When In₂GaAlSe₆ (P6̄m2) is calculated with revPBE+D3(BJ), the volume is 24.2 Å³/atom. We ran MACE-MPA-0 (machine-learned potential) on manganese aluminum (Pm3̄m) and found that its volume is 13.1 Å³/atom. We ran PBE+U on Tl2In2V2O7 (P-3m1) and found that its volume is 19.0 Å³/atom. In experiments on ZnS (F-43m), the volume is 20.51 Å³/atom (diffraction). We ran PET-OMat-S (machine-learned potential) on zinc-blende ZnS (F4̄3m) and found that its volume is 20.2 Å³/atom. We ran PBE on Ti₃SiO₈ (P2/m) and found that its volume is 10.0 Å³/atom. Experimentally, unstrained Al2Cu (I4/mcm) has a volume of 14.96 Å³/atom (diffraction). We ran PET-MAD-S 1.6 (machine-learned potential) on Al₂Cu (P3̄m1) (+1% [11̄00] uniaxial strain) and found that its volume is 14.3 Å³/atom. We ran r²SCAN on Hf₂ZrNbO₈ (P4̄m2) (+0.75% [110] uniaxial strain) and found that its volume is 11.0 Å³/atom. We ran LDA on KYSn₂O₆ (Amm2) (2.5 GPa) and found that its volume is 12.5 Å³/atom. When MgCdSe₂ (P6₃mc) is calculated with PBE, the volume is 28.3 Å³/atom. When Al₄SbAs₃ (P4̄3m) (+1.5% [001] uniaxial strain) is calculated with PBEsol+D3(BJ), the volume is 23.9 Å³/atom. When LiYAgP₂ (Pmmm) (+1% [010] uniaxial strain) is calculated with vdW-DF-cx, the volume is 17.3 Å³/atom. We ran PET-OMat-S (machine-learned potential) on GaAlNSb (P3m1) and found that its volume is 19.5 Å³/atom.